crystal & symmetry & system & functional & remark & vacuum work function [eV] & measured \\
\hline
TaNbC2 & C2/m & (100) surface, 11.1 Å film & DFT-PBEsol & - & 3.70 & - \\
Ti3Sn & #63 & (001)-oriented surface, 4.7 Å film & DFT-PBEsol & - & 4.32 & - \\
PtNiSi2 & #26 & (010)-oriented surface, 17.6 Å film & DFT-PBE & - & 4.70 & - \\
Ni2GeSi & #11 & (001)-oriented surface, 17.0 Å film & rev-vdW-DF2 & - & 4.67 & - \\
W2Mo3 & #12 & (100)-oriented surface, 6.4 Å film & DFT-PBEsol & - & 4.24 & - \\
Fe & #225 & (110)-oriented surface, 7.2 Å film & DFT-PBE & doubtful & 4.39 & Fe (phase not stated): work function 4.5 eV (single crystal, (110) face, stepped surface) \\
CoMnN2 & #160 & (11-20)-oriented surface, 4.5 Å film & DFT-PBEsol & doubtful & 5.06 & - \\
Sc2VN3 & - & (10-10) film, about 8 Å thick ({211} on the underlying cubic axes) & DFT-r2SCAN & - & 2.93 & - \\
orthorhombic PtSi & #62 & (010)-oriented surface, 3.6 Å film & DFT-r2SCAN & - & 5.16 & PtSi (Pnma): work function 5.4 eV (approximate mid-value of reported values) \\
As3P & #166 & (10-11)-oriented surface, 16.2 Å film & DFT-PBEsol & - & 4.43 & - \\
Mo6C5 & #12 & (110)-oriented surface, 4.4 Å film & DFT-PBE & - & 3.94 & - \\
Pt2AgCu4Al3 & #8 & (010)-oriented surface, 6.3 Å film & DFT-PBEsol & - & 4.44 & - \\
Ti2NbN3 & #139 & (001)-oriented surface, 6.5 Å film & DFT-PBE & - & 3.08 & - \\
PdNiSi2 & #26 & (010)-oriented surface, 11.9 Å film & DFT-PBE & - & 4.30 & - \\
TiAl4 & - & (001) film, about 10 Å thick ({310} on the underlying cubic axes) & SCAN & - & 3.80 & - \\
IrCoSi2 & #4 & (001)-oriented surface, 18.5 Å film & r²SCAN+rVV10 & - & 4.71 & - \\
MnPSe3 & #12 & sheet, 2 layers & rev-vdW-DF2 & - & 5.00 & - \\
trigonal Te & #152 & (0001)-oriented surface, 13.9 Å film & PBEsol+SOC & - & 4.68 & Te (P3121): work function 4.73 eV (thermal work function) \\
LiRuGa2 & #225 & (110)-oriented surface, 6.4 Å film & DFT-PBEsol & - & 4.40 & - \\
MoRu & #187 & (11-20)-oriented surface, 5.5 Å film & DFT-PBEsol & - & 4.44 & - \\
delta′-NbN & - & (10-10)-oriented surface, 10.2 Å film & DFT-PBEsol & - & 3.76 & NbN (phase not stated): work function 3.92 eV \\
NiAgCu2 & #119 & (100)-oriented surface, 7.4 Å film & DFT (LDA) & - & 4.96 & - \\
MnNiAlSi & F-43m & (110) surface, 8.0 Å film & DFT-r2SCAN & doubtful & 4.59 & - \\
Ni3In2Bi2 & #12 & (001)-oriented surface, 5.1 Å film & DFT-PBE & - & 4.09 & - \\
CaNi2P2 & #139 & (100)-oriented surface, 5.8 Å film & DFT-PBE & - & 3.94 & - \\
TiSi & - & (010) film, about 10 Å thick, with Mo for the outermost Ti & DFT (LDA) & - & 4.57 & - \\
NiIn2 & #140 & (101)-oriented surface, 4.2 Å film & DFT-PBEsol & - & 3.98 & - \\
2H-TaS2 & - & sheet, 4 layers & DFT-r2SCAN & - & 6.09 & TaS2 (P63/mmc): work function 5.6 eV \\
TiV4Si3 & #140 & (101)-oriented surface, 4.2 Å film & DFT (LDA) & - & 4.55 & - \\
W3MoSi8 & Immm & (010) surface, 11.8 Å film & DFT-PBE & - & 4.47 & - \\
Hf2TaC3 & P-3m1 & (10-10) surface, 8.3 Å film & DFT-r2SCAN & - & 3.81 & - \\
MoCo2B4 & - & (001) film, about 12 Å thick, with Fe for the outermost Co & DFT (LDA) & - & 5.12 & - \\